Calculated properties

At the PET-OMat-S (machine-learned potential) level, monoclinic Ag₂Se₂Sr in C2/c, #15 shows a cell volume per atom of 26.5 Å³ per atom.

At the MVS level, LiCdAlTe3 in Cm (remark: doubtful) shows a harmonic average of the effective mass of holes over crystal directions of 0.855 mₑ.

At the PET-OMat-S (machine-learned potential) level, tetragonal Au₅Os₄ in I4/mmm, #139 shows an elastic constant C44 of 88.58 GPa, a Voigt-Reuss-Hill Poisson ratio ν_VRH of 0.362, a longitudinal acoustic velocity (polycrystalline average) of 3.809 km s⁻¹, a polycrystalline shear wave velocity of 1.773 km s⁻¹ and a Debye temperature from elastic wave velocities of 234.3 K.

At the DFT (r2SCAN) level, tetragonal Fe₃PdPt₂ in P4/mmm, #123 (120° magnetic spiral) shows a magnetization M of 0.00 μB per atom.

At the EAM (force field) level, hexagonal AgCu₇ in P6̄m2, #187 (ε_biax = -0.75% in the (101̄0) plane) shows a cell volume per atom of 12.5 Å³ per atom.

At the DFT (PBEsol) level, L10 FePt (remark: not the ground state) shows a cell length a of 2.702 angstrom, a lattice parameter c of 3.650 angstrom, a calculated density of 15.63 g/cm³, an avg. NN distance rNN of 2.642 angstrom, a shortest Fe–neighbor distance in the first coordination shell of 2.642 angstrom and a maximum distance from Fe to its first-shell neighbors of 2.702 angstrom. Experiment gives it a = 2.722, c = 3.7 Å (diffraction). Experiment gives FePt (tetraferroplatinum, tetragonal, P4/mmm) a density of 15.16 g/cm³.

At the PET-OMat-S+D3(BJ) (machine-learned potential) level, cubic AlCl₆Cs₂Tl in Fm3̄m, #225 (ε_biax = +0.75% in the (111) plane) shows a cell volume per atom of 31.3 Å³ per atom.

At the BEEF-vdW level, CrV2CN2 in Fmmm (+1% biaxial strain in the (001) plane) shows a magnetization M of 0.00 μB per atom.

At the GW (G0W0@r2SCAN) level, monoclinic AuCl₃ in P2₁/c, #14 (ε_biax = +1.5% in the (001) plane) shows a computed smallest direct gap of 3.316 eV and a median energy of optical transitions of 7.975 eV.

According to hybrid DFT (HSE06), rhombohedral Be₂S₅Zn₃ in R3m, #160 (P = 2.5 GPa) has a computed smallest direct gap of 4.170 eV and a harmonic average of the effective mass of holes over crystal directions of 0.499 mₑ.

At the MACE-MPA-0 (machine-learned potential) level, Ag2HgSiS3Se in Cm (remark: without LO-TO splitting) shows a top zone-centre optical mode of 451 1/cm.

At the MACE-MPA-0 (machine-learned potential) level, rhombohedral Mg₄P₃Rb in R3̄m, #166 shows a lowest zone-centre optic mode frequency (negative when imaginary) of 54.27 1/cm.

At the DFT (PBEsol) level, CaRuO3 in P63/mmc shows a cell volume per atom of 11.7 Å³ per atom. Experimentally, CaRuO3 (Pnma) has a volume of 11.29 Å³/atom (diffraction).

According to DFT (LDA), BaBi2S4 in Cmcm has an electron band mass of 0.25 mₑ.

At the DFT (PBEsol) level, tetragonal GaTiZnZr in I4̄m2, #119 shows a mean density of states in a window of roughly ±0.2 eV centred on EF of 0.788 states/eV per atom and an average electron speed at the Fermi level of 3.214 10⁵ m/s.

According to r2SCAN+rVV10, Zr2Nb2Si3 in C2/m has a heat of formation of -0.52 eV atom⁻¹.

According to rVV10, C30H15IN9 in P1 (at 4 GPa) has a maximum spin magnetic moment on a single atom of 0.013 μB.

At the HSE12s level, trigonal HfPt₂S₂Se₄ in P3m1, #156 (P = 1.5 GPa) shows a computed energy band gap of 0.38 eV.

At the DFT (r2SCAN) level, tetragonal Co₅Mn₄ in I4/mmm, #139 shows a magnetization M of 2.53 μB per atom.

According to DFT (r2SCAN), tetragonal AuCs₄O₂RbS in P4/mmm, #123 has a heat of formation of -1.15 eV atom⁻¹.

At the PET-OMat-S (machine-learned potential) level, orthorhombic Fe₁₄MnSi in Cmmm, #65 (+0.75% [100] uniaxial strain) shows a strain energy Es of 0.278 meV atom⁻¹ and an axial stress under uniaxial loading (tensile positive) of 1.040 GPa.

At the DFT (PBEsol) level, trigonal BaIrO₆Rh in P3̄1m, #162 shows a heat of formation of -1.34 eV atom⁻¹.

According to CAM-B3LYP, triclinic Br₅Cs₂Li₂Na in P1, #1 (ordered Cm structure) (remark: doubtful: it includes the strain energy of another functional's geometry) has an energy relative to the C2/m ordering of 36.84 meV atom⁻¹.

At the RPA@r2SCAN level, Nb2PtPd3 in Pmm2 shows a heat of formation of -0.55 eV atom⁻¹.

At the SCAN level, monoclinic Co₂Fe₃Ni₆Pd in Pm, #6 shows a mean density of states in a window of roughly ±0.4 eV centred on EF of 0.775 states/eV per atom, a spin polarization near the Fermi level of -63.62 % and a maximum spin magnetic moment on a single atom of 3.055 μB.

At the HSE06+D3 level, trigonal Ga₂InSe₂Te in P3m1, #156 (P = 1.5 GPa) shows a cell volume per atom of 26.9 Å³ per atom.

According to PET-OMat-S (machine-learned potential), Mg2Ru2Ga3 in C2/m has a cell volume per atom of 17.0 Å³ per atom.

According to DFT (r2SCAN), orthorhombic Pb₃SSeTe in Imm2, #44 (remark: doubtful) has an electron band mass of 0.16 mₑ.

According to DFT (r2SCAN), titanite-type CaGe2O5 in C2/c (+1.8% shear strain between [100] and [010]) has an electron band mass of 0.35 mₑ.

At the WC level, tetragonal AgAsFLa in P4/nmm, #129 shows a computed energy band gap of 0.00 eV.

According to DFT (r2SCAN), cubic Fe₆NiPt in Fm3̄m, #225 has a magnetization M of 2.25 μB per atom.

According to SevenNet-l3i5 (machine-learned potential), tetragonal La₂Mn₃Si₄Zn in P4̄m2, #115 has a compression modulus of 91 GPa.